DFT-PBEsol run on Hg2Zn2TeSSe2 [R3m], 2 + 2 superlattice finished: V/N = 26.0 Å³ per atom
DFT-PBEsol run on zirconium(III) nitride [#194] finished: V/N = 12.3 Å³ per atom; vs experiment: ZrN (Fm-3m): volume = 11.99 Å³/atom (diffraction)
DFT-PBE run on MnP-type PdGe [Pnma] finished: V/N = 16.6 Å³ per atom; vs experiment: volume = 15.75 Å³/atom (diffraction)
MACE-MPA-0 (machine-learned potential) run on silicon(IV) oxide [#227] finished: V/N = 17.3 Å³ per atom; vs experiment: volume = 15.04 Å³/atom (diffraction)
DFT-PBE run on hexagonal NiSe [P63/mmc] finished: V/N = 15.5 Å³ per atom; vs experiment: volume = 15.55 Å³/atom (diffraction)
DFT-PBEsol run on tantalum heminitride [#166] finished: V/N = 13.2 Å³ per atom
MACE-MPA-0 (machine-learned potential) run on HfZrGeSiO8 [I-4], 1 + 1 superlattice finished: V/N = 10.4 Å³ per atom
DFT-PBEsol run on CdZnSeS [#25], superlattice period 3 + 3 finished: V/N = 23.8 Å³ per atom